{"compound": "Tl3TaS4", "space_group": "I-43m", "method": "RPBE", "E_f [eV atom⁻¹]": -0.72}
{"compound": "Th₂Se₅", "space_group": "Pbcn, orthorhombic", "method": "BLYP", "E_f [eV atom⁻¹]": -1.51}
{"compound": "half-Heusler LiZnP", "method": "vdW-DF2", "E_f [eV atom⁻¹]": -0.62}
{"compound": "perovskite NaMgF₃", "space_group": "Pnma, orthorhombic", "method": "PBE+D3", "E_f [eV atom⁻¹]": -3.28, "measured": "formation enthalpy = -1702 kJ/mol (powder, 298 K, precipitation calorimetry)"}
{"compound": "TlGaTe₂", "space_group": "I4/mcm, tetragonal", "method": "r²SCAN", "E_f [eV atom⁻¹]": -0.46}
{"compound": "colquiriite LiCaAlF₆", "method": "LAK", "E_f [eV atom⁻¹]": -3.95}
{"compound": "Rb₂CuCl₄", "space_group": "Cmce, orthorhombic", "method": "HSE06+D3", "E_f [eV atom⁻¹]": -1.63}
{"compound": "SbTeI", "space_group": "C2/m, monoclinic", "method": "r²SCAN", "E_f [eV atom⁻¹]": -0.27, "measured": "formation enthalpy = -55.9 kJ/mol, or -0.193 eV per atom (at 298 K, by electromotive force measurements)"}
{"compound": "Co₂FeGa", "space_group": "Fm3̄m, cubic", "method": "PET-OMATPES (a learned potential that was trained on r2SCAN), at its own relaxed structure and not DFT's", "E_f [eV atom⁻¹]": -0.28, "measured": "formation enthalpy = -103.2 kJ/mol (powder, 298 K, high-temperature direct synthesis calorimetry)"}
{"compound": "SrMgF₄", "space_group": "P2₁, monoclinic", "method": "optB88-vdW", "E_f [eV atom⁻¹]": -3.98}
{"compound": "elpasolite Cs₂AgBiCl₆", "method": "vdW-DF3-opt2", "E_f [eV atom⁻¹]": -1.53}
{"compound": "AgIO₃", "space_group": "Pca2₁, orthorhombic", "method": "PBE+D3", "E_f [eV atom⁻¹]": -0.29, "measured": "formation enthalpy = -171.1 kJ/mol, or -0.3547 eV/atom (298 K)"}
{"compound": "BiTeI", "space_group": "P3m1, trigonal", "method": "r2SCAN+rVV10, corrected for spin-orbit coupling", "E_f [eV atom⁻¹]": -0.34, "measured": "formation enthalpy = -82.58 kJ/mol, or -0.2853 eV/atom (298 K, EMF data of Aliev and Babanly 2008)"}
{"compound": "CoSn-type RhPb", "method": "GGA-PBEsol", "E_f [eV atom⁻¹]": -0.07, "measured": "formation enthalpy = -33 kJ/mol (high-temperature direct synthesis calorimetry)"}
{"compound": "Na₆Si₃OS₈", "space_group": "P2₁/c, monoclinic", "method": "r²SCAN", "E_f [eV atom⁻¹]": -1.38}
{"compound": "C15 HfCo₂", "method": "PET-OMat (a learned potential that was trained on PBE), at its own relaxed structure and not DFT's", "E_f [eV atom⁻¹]": -0.38, "measured": "formation enthalpy = -118 kJ/mol (by direct synthesis calorimetry)"}
{"compound": "Zn₃In₂S₆", "space_group": "P3m1, trigonal", "method": "HSEsol", "E_f [eV atom⁻¹]": -0.78}
{"compound": "rhombohedral GaF₃", "method": "rVV10", "E_f [eV atom⁻¹]": -2.69, "measured": "formation enthalpy = -1160 kJ/mol (298 K, thermochemical tables)"}
{"compound": "Heusler Ru₂TiSn", "space_group": "Fm3̄m, cubic", "method": "r2SCAN+rVV10", "E_f [eV atom⁻¹]": -0.67}
{"compound": "rock-salt NaBr", "space_group": "Fm3̄m, cubic", "method": "revTPSS", "E_f [eV atom⁻¹]": -1.66, "measured": "formation enthalpy = -361.4 kJ/mol (B1, 298 K)"}
{"compound": "Cs₂PdSe₈", "space_group": "I4₁/acd, tetragonal", "method": "GGA-PBE", "E_f [eV atom⁻¹]": -0.52}
{"compound": "kesterite-type Cu₂ZnSnS₄", "method": "r²SCAN", "E_f [eV atom⁻¹]": -0.58, "measured": "formation enthalpy = -468 kJ/mol (at 298 K, by reaction calorimetry from simple sulphides)"}
{"compound": "monoclinic Ba₂TiO₄", "method": "MS2", "E_f [eV atom⁻¹]": -3.13, "measured": "formation enthalpy = -2233.4 kJ/mol, or -3.3068 eV/atom (monoclinic, 298 K)"}
{"compound": "Heusler Fe₂VSn", "method": "optB88-vdW", "E_f [eV atom⁻¹]": -0.02}